{"compound": "FMgO4Ru", "space_group": "C2/m", "method": "r²SCAN", "magnetic moment [μ_B/atom]": 0.14}
{"compound": "FeV", "space_group": "P2_1/m", "method": "PBEsol", "remark": "not the ground state", "magnetic moment [μ_B/atom]": 0.51, "experiment": "FeV (Pm-3m): net moment = 0.41 μB/atom (roughly)"}
{"compound": "Cr2MoRh9", "space_group": "P-3m1", "method": "HSE06", "magnetic moment [μ_B/atom]": 0.39}
{"compound": "Cl2MnO2Sr2", "space_group": "I4/mmm", "system": "+0.8% uniaxial strain along [001]", "method": "HSE06", "magnetic moment [μ_B/atom]": 0.71}
{"compound": "TiAl3-type Pt3V", "system": "+0.75% uniaxial strain along [110]", "method": "SOGGA11", "magnetic moment [μ_B/atom]": 0.00, "experiment": "unstrained Pt3V (I4/mmm): saturation moment per atom = 0.025 μB (4.2 K, high-field magnetization to 150 kOe)"}
{"compound": "Rb2CuBr3Cl", "space_group": "Amm2", "system": "on the lattice of Rb2AgBr3Cl", "method": "MS-B86bl", "magnetic moment [μ_B/atom]": 0.14}
{"compound": "TiRhNi2", "space_group": "P4/mmm", "method": "r²SCAN", "magnetic moment [μ_B/atom]": 0.18}
{"compound": "PrRhSi", "space_group": "P4/nmm", "method": "PBEsol", "magnetic moment [μ_B/atom]": 0.76}
{"compound": "CoNbSi2Ti", "space_group": "I-4m2", "system": "at 2.5 GPa", "method": "LDA", "magnetic moment [μ_B/atom]": 0.28}
{"compound": "CoNiP", "space_group": "P-62m", "system": "on the lattice of RhNiP", "method": "HSE06", "magnetic moment [μ_B/atom]": 0.45}
{"compound": "FeHf2LiO6", "space_group": "R3", "system": "on the lattice of LiFeTi2O6", "method": "HSE06", "magnetic moment [μ_B/atom]": 0.50}
{"compound": "CoFe2", "space_group": "P-3m1", "method": "HSE06", "magnetic moment [μ_B/atom]": 2.50}
{"compound": "PrOF", "space_group": "P4/nmm", "method": "MS-B86bl", "magnetic moment [μ_B/atom]": 0.67}
{"compound": "Fe2CoGe", "space_group": "P4/mmm", "system": "-1% biaxial strain in the (100) plane", "method": "PBEsol+SOC", "magnetic moment [μ_B/atom]": 1.33, "experiment": "unstrained Fe2CoGe (F-43m): saturation moment per atom = 1.25 μB (polycrystal, 5 K, SQUID magnetometry at 5 T)"}
{"compound": "Bi2Mn2Sr", "space_group": "P-3m1", "method": "r²SCAN", "remark": "not the ground state", "magnetic moment [μ_B/atom]": 1.98}
{"compound": "AuCo2Sn2", "space_group": "P3m1", "system": "at 3 GPa", "method": "LDA", "magnetic moment [μ_B/atom]": 0.05}
{"compound": "IrNiSnTi", "space_group": "I-4m2", "system": "on the lattice of TiIrRhSn", "method": "HSE06", "magnetic moment [μ_B/atom]": 0.25}
{"compound": "Heusler TiCo2Al", "space_group": "Fm-3m", "system": "+2% uniaxial strain along [110], other dimensions held", "method": "r²SCAN", "magnetic moment [μ_B/atom]": 0.25, "experiment": "unstrained TiCo2Al (Fm-3m): saturation moment per atom = 0.185 μB"}
{"compound": "Heusler CrFe2Ga", "space_group": "Fm-3m", "method": "r²SCAN", "remark": "doubtful", "magnetic moment [μ_B/atom]": 1.19, "experiment": "saturation moment per atom = 0.65 μB (L2_1)"}
{"compound": "Ba2CrTeO6", "space_group": "Fm-3m", "method": "HSEsol", "magnetic moment [μ_B/atom]": 0.40}
{"compound": "Au2Ti", "space_group": "I4/mmm", "system": "-1.2% biaxial strain in the (100) plane", "method": "r²SCAN", "magnetic moment [μ_B/atom]": 0.17}
{"compound": "Sc3TiIn4", "space_group": "I4/mmm", "system": "on the lattice of LuSc3In4", "method": "r²SCAN", "magnetic moment [μ_B/atom]": 0.32}
{"compound": "MoP4TaTi2", "space_group": "Pmm2", "method": "PBEsol", "magnetic moment [μ_B/atom]": 0.07}
{"compound": "Cs2MoCl5", "space_group": "P4/mmm", "method": "HSE06", "remark": "not the ground state", "magnetic moment [μ_B/atom]": 0.38}